Computed values

[rev-vdW-DF2] Sb4S3 (No. 166), biaxially strained by +1% in the (0001) plane: volume = 26.2 Å³/atom
[OFR2] MnFeGe (P63/mmc): density of states within about 0.2 eV of the Fermi level = 0.593 states/eV per atom, spin polarisation near the Fermi level = -2.24 %, largest spin moment on one atom = 2.553 μB
[DFT-PBEsol] SiP2O7 (P63/m), -1% biaxial strain in the (0001) plane (remark: without LO-TO splitting): highest zone-center phonon = 1261 cm-1 [experiment: unstrained SiP2O7 (cubic, Pa-3): highest zone-centre phonon 1234 cm⁻¹ (polycrystal, Ag mode, Raman spectroscopy)]
[DFT (r2SCAN)] monoclinic Y2O3 (C2/m), +4.5% biaxial strain in the (010) plane, other dimensions held: electron effective mass = 1.19 m_e
[hybrid DFT (HSE06)] Ti2RhNi8 (C2/m), on the lattice of V2RhNi8: density of states within about 0.4 eV of the Fermi level = 0.568 states/eV per atom
[DFT (LDA)] TiPt2S5Se (P3m1), +2% biaxial strain in the (0001) plane, other dimensions held (remark: doubtful: the gap is so narrow that the bands may be crossed or inverted): theoretical smallest direct gap = 0.240 eV
[GW (G₀W₀@PBE)] cubic perovskite LaAlO3, biaxially strained by -1% in the (001) plane: theoretical smallest direct gap = 4.822 eV [experiment: unstrained LaAlO3 (R-3c): band gap 5.6 eV (single crystal, optical measurement)]
[DFT-PBEsol] CrNi3As2 (No. 72), using the CrPd3As2 cell parameters: magnetic moment = 0.29 μB/atom
[PBE0] Ag2SnSe3 (No. 36), biaxially strained by -3% in the (001) plane: theoretical smallest direct gap = 1.295 eV
[DFT-PBEsol] GaBP2 (R3m), on the lattice of GaBAs2: bulk modulus = 58 GPa
[PET-OMat-S (machine-learned potential)] ZrFe2Sb (No. 194) (remark: not the ground state; without LO-TO splitting): highest zone-center phonon = 236 cm-1
[B3LYP] KLaTi2O6 (No. 225): theoretical smallest direct gap = 3.651 eV
[DD-PBE0] CO2 (Cmce), at 0.5 GPa: theoretical band gap = 11.75 eV
[GLLB-SC] Mg2BeCd3S6 (No. 156): electron effective mass = 0.29 m_e
[SevenNet-0 (machine-learned potential)] Pt6In2SnSb (No. 187): elastic constant C11 = 151.5 GPa, elastic constant C12 = 163.6 GPa, elastic constant C13 = 112.8 GPa, elastic constant C33 = 264.5 GPa, elastic constant C44 = 13.62 GPa
[MACE-MPA-0 (machine-learned potential)] Ni5CuSi4 (No. 123): volume = 11.2 Å³/atom
[DFT-PBEsol] FePtF6 (P-31c), spins ferromagnetic: lattice constant a = 4.948 Å, lattice constant c = 9.298 Å, density = 6.147 g/cm³, mean distance to the nearest neighbour = 1.966 Å
[DFT-PBEsol] Mn2FePtPd2 (No. 99) (remark: not the ground state; doubtful: two programs disagree under PBEsol): refractive index at 589 nm = 2.872
[DFT (r2SCAN)] Cs3Ag2I (P4/mmm), -1.5% uniaxial strain along [100]: theoretical band gap = 0.49 eV
[DFT (LDA)] CoNb (No. 221), using the CoV cell parameters: density of states within about 0.2 eV of the Fermi level = 1.539 states/eV per atom, mean Fermi velocity = 3.917 10⁵ m/s, largest spin moment on one atom = 0.000 μB
[GLLB-SC] InGaP2 (P3m1), +1.5% biaxial strain in the (0001) plane: theoretical band gap = 1.18 eV [experiment: unstrained Ga0.5In0.5P (alloy, F-43m): band gap 1.9 eV (298 K, direct, random alloy (disordered Ga/In))]
[hybrid DFT (HSE06)] Mg2Hg2SSe3 (No. 160), under uniaxial strain of +1.5% in the [1-100] direction: volume = 27.1 Å³/atom
[DFT-PBEsol] Zn2SiO4-II, under uniaxial strain of -2% in the [001] direction: energy relative to the unstrained cell = 1.207 meV/atom, uniaxial stress, positive in tension = -1.604 GPa
[DFT (LDA)] BaPdBN (P4/nmm), on the lattice of CaPdBN: density of states within about 0.2 eV of the Fermi level = 0.180 states/eV per atom
[DFT-PBEsol] Ca3Mg2Au2P4 (No. 164): bulk modulus = 71 GPa
[DFT (r2SCAN)] Na3TaF8 (C2/c), +2% biaxial strain in the (100) plane, other dimensions held (remark: doubtful): electron effective mass = 7.40 m_e
[GAM] Ag2ZnSiSSe3 (Cm): bulk modulus = 42 GPa
[optB88-vdW] alpha-NiMoO4 (No. 12): largest spin moment on one atom = 1.540 μB [experiment: ordered moment 1.62 μB (for Ni, 1.5 K, neutron powder diffraction)]
[DFT-PBEsol] BaMgAu (No. 129): theoretical band gap = 0.00 eV
[DFT-PBEsol] CaSnS2 (P4/mmm): formation energy = -1.34 eV/atom
[rev-vdW-DF2] BaFe2P4O14 (No. 15) (remark: not the ground state): magnetic moment = 0.48 μB/atom
[r2SCANh] C10H22MgN4O16P4 (P-1): theoretical smallest direct gap = 5.506 eV